Calculated properties

| formula | symmetry | system | measured | method | result |
|---|---|---|---|---|---|
| ordered Si0.5Ge0.5 | #187 | +1.5% equibiaxial strain in (10-10) | - | GFN1-xTB (tight binding) | lowest optical phonon at the zone centre (negative if imaginary) 51.79 cm⁻¹ |
| Y6PdIn2 intermetallic | #189 | under +1.2% shear between [1-100] and [11-20] | - | TASK | density of states within about 0.2 eV of the Fermi level 1.086 states/eV per atom |
| InScGe2O7 | #5 | - | - | hybrid DFT (HSE06) | calculated band gap 4.75 eV |
| PbZrO3 | R-3 | - | - | DFT (PBEsol) | mean electron effective mass 0.95 electron masses |
| titanium niobium aluminum carbide TiNb2AlC2 | #194 | keeping the HfNb2AlC2 lattice | - | DFT (PBEsol) | density of states within about 0.4 eV of the Fermi level 0.340 states/eV per atom |
| rock-salt MgS | #225 | - | - | DFT (r2SCAN) | mean electron effective mass 0.35 electron masses |
| PbSrAsBr | #160 | - | - | DFT (LDA) | formation energy -1.24 eV per atom |
| NbRh2 intermetallic | #139 | - | - | DFT (PBEsol) | elastic Debye temperature 390.9 K |
| GeBi6Te10 | R-3m | - | - | PET-MAD-S 1.6+D3(BJ) (machine-learned potential) | shear modulus (Hill average) 17.80 GPa; Young's modulus (Hill average) 44.50 GPa; elastic constant C11 59.57 GPa; elastic constant C12 15.72 GPa; elastic constant C13 19.50 GPa; elastic constant C33 41.34 GPa |
| Na2H4ScO4Cl | #129 | keeping the Na2H4AlO4Cl lattice | - | EV93 | calculated band gap 5.61 eV |
| Mg3Pt3Zn2 intermetallic | #71 | - | - | MS1 | density of states within about 0.2 eV of the Fermi level 0.243 states/eV per atom |
| N | P21 | - | N2 (Pa-3): optical gap = 8.5 eV (film, 6 K, VUV absorption) | B1WC | calculated smallest direct gap 9.012 eV |
| zirconium nickel copper silicide ZrNiCuSi2 | #119 | - | - | TM | density of states within about 0.2 eV of the Fermi level 0.272 states/eV per atom |
| thallium gallium carbide Tl3Ga5C6 | #6 | - | - | PET-MAD-S 1.6 (machine-learned potential) | volume 15.5 Å³ per atom |
| Sn4SeS3Te4 | #8 | - | - | r2SCAN+D3(BJ) | volume 28.4 Å³ per atom |
| In6N5As | #157 | -2.4% [11-20] uniaxial strain | - | PET-OMAD-S (machine-learned potential) | volume 17.0 Å³ per atom |